{"compound": "Ba6O18PtTi5", "space_group": "P3m1, #156", "method": "r2SCAN", "average Bader charge of Ba [e]": 1.60, "average Bader charge of Pt [e]": 1.55, "average Bader charge of Ti [e]": 2.29, "average Bader charge of O [e]": -1.26}
{"compound": "BMg2N3Zn", "space_group": "P63/mmc, #194", "method": "HSE06", "calculated VBM–CBM gap [eV]": 2.08}
{"compound": "SrAgO2", "space_group": "P4/mmm", "method": "r2SCAN", "remark": "metallic, and in good metals electrons carry most of the heat", "Wiedemann–Franz estimate of κ_e at room temperature [W/mK]": 50, "Pugh's ductility index (B/G)": 1.99, "longitudinal speed of sound [km s⁻¹]": 5.26, "transverse acoustic velocity [km s⁻¹]": 2.89, "mean sound velocity v_m [km s⁻¹]": 3.22, "Θ_D [K]": 390, "minimum lattice thermal conductivity [W/mK]": 1.0}
{"compound": "mitrofanovite Pt3Te4", "space_group": "R-3m, #166", "method": "HSE06", "calculated VBM–CBM gap [eV]": 0.00, "experiment": "band gap = 0 eV (trigonal layered mitrofanovite, metallic, no gap)"}